HgZn₂Se₃ (C2) | GGA-PBEsol | hole effective mass (harmonic mean over directions): 0.405 m0 | Voigt–Reuss–Hill shear modulus: 25.25 GPa | Young's modulus (Voigt–Reuss–Hill average): 65.54 GPa | Poisson's ratio (Voigt–Reuss–Hill average): 0.298 | longitudinal wave velocity of the polycrystalline aggregate: 3.495 km/s
γ-gallium(II) selenide (R3m), uniaxially strained by -2% along [11̄00] | LDA | V/N: 23 Å^3/atom [experimental value: unstrained GaSe (P63/mmc): volume = 24.24 Å³/atom (diffraction)]
ordered Hf₁.₅Ti₀.₅Zr₂N (Fmmm) | r²SCAN | V/N: 18 Å^3/atom
MgY₂ScN (P4/mmm) | TM | DOS near EF (about ±0.4 eV): 0.694 states/eV per atom
La₂ZnPtO₆ (R3̄) | GGA-PBEsol | εs: 30
Cs₂TeS₂ (Cmc2₁) | GGA-PBEsol | hole effective mass (harmonic mean over directions): 1.325 m0 | Voigt–Reuss–Hill shear modulus: 9.71 GPa | Young's modulus (Voigt–Reuss–Hill average): 24.18 GPa | Poisson's ratio (Voigt–Reuss–Hill average): 0.245 | longitudinal wave velocity of the polycrystalline aggregate: 2.542 km/s
LiLuRuH₆ (F4̄3m) | vdW-DF2 | calculated minimum direct band gap: 2.755 eV
YAlSi₂ (P3̄m1) | SevenNet-l3i5 (machine-learned potential) | ΔEf: -0.5 eV per atom
TaCr2 (Fd-3m), -2% uniaxial strain along [111] | HSE | DOS near EF (about ±0.2 eV): 0.528 states/eV per atom | energy difference ΔE with respect to the unstrained lattice: 4.490 meV atom⁻¹ | longitudinal stress in uniaxial tension (+) or compression (−): -5.414 GPa
Zr2AuZn (I4/mmm) | LDA | V/N: 18 Å^3/atom
MoPt₂ (I4/mmm) | optB86b-vdW (remark: doubtful: the average over energy may be far from the value at the Fermi level itself, and can even change the other way) | DOS near EF (about ±0.2 eV): 0.786 states/eV per atom
CaMg5Se6 (C2/m), at 4 GPa | GGA-PBEsol | εs: 15
Ti₃CuAl₂ (P4/mmm) | EAM (force field) | V/N: 16 Å^3/atom
ZrAgGa₂ (P4/mmm), +3% (001) biaxial strain | LDA | V/N: 17 Å^3/atom
LaRh₂ZnIn₂ (Cccm) | r²SCAN (remark: doubtful) | DOS near EF (about ±0.4 eV): 0.619 states/eV per atom
Cs₂BeO₂ (I4/mmm) | HSE | ΔEf: -1.7 eV per atom
K₂Pt₃Se₄ (Fmmm) | BEEF-vdW | V/N: 28 Å^3/atom
MgLa₂HfO₆ (C2/m) | MS1 | V/N: 13 Å^3/atom
Ta3NbCr2 (P4/mmm), on the lattice of Ta3NbMo2 | GGA-PBEsol (remark: without LO-TO splitting) | highest phonon wavenumber at q = 0 (without LO–TO splitting): 238 cm^-1
YZn₂Ga₂ (I4/mmm), under 4.5 GPa | r²SCAN | frequency of the lowest Γ-point optical mode (negative values denote imaginary frequencies): 85.35 cm^-1
3C-aluminium nitride, sheared by +3.38% between the [110] and [001] axes | AM05 | energy difference ΔE with respect to the unstrained lattice: 6.753 meV atom⁻¹ | shear stress τ: 6.096 GPa
BeCdGe2As4 (I-4) | HISS | calculated bandgap energy: 1.4 eV
B₃P₂Sb (P3m1), +0.5% (0001) biaxial strain | GGA-PBEsol | energy difference ΔE with respect to the unstrained lattice: 0.731 meV atom⁻¹ | average in-plane stress (tensile positive): 1.750 GPa
PdCuGa2 (Fm-3m) | rSCAN | DOS near EF (about ±0.2 eV): 0.201 states/eV per atom | mean Fermi velocity ⟨vF⟩: 12.37 10⁵ m/s
Sr5MgO6 (C2/m), +3% biaxial strain in the (100) plane | HSE06+BSE | refractive index at λ = 589 nm from the Bethe–Salpeter equation: 2.022
TiRuNi₂ (P4/mmm) | GGA-PBEsol | bulk modulus B0: 234 GPa
plutonium(III) chloride (PuCl₃) (P6₃/m), +4.5% (0001) biaxial strain | GGA-PBEsol | V/N: 25 Å^3/atom [experimental value: unstrained PuCl3 (P63/m): volume = 24.99 Å³/atom (diffraction)]
ZrSn₂Te₆ (P3̄1m) | HISS | calculated bandgap energy: 0.0 eV
In2AlAs3 (C2221), on the lattice of In2AlP3 | HSE | calculated bandgap energy: 1.8 eV
VIr (Pm-3m) | GGA-PBEsol (remark: without LO-TO splitting) | highest phonon wavenumber at q = 0 (without LO–TO splitting): 179 cm^-1
CsSiH₂ (C2) | r²SCAN | V/N: 28 Å^3/atom
nickel monotelluride (NiTe) (R3̄m) | HSE06+D3(BJ) | V/N: 19 Å^3/atom [experimental value: NiTe (P63/mmc): volume = 18.45 Å³/atom (diffraction)]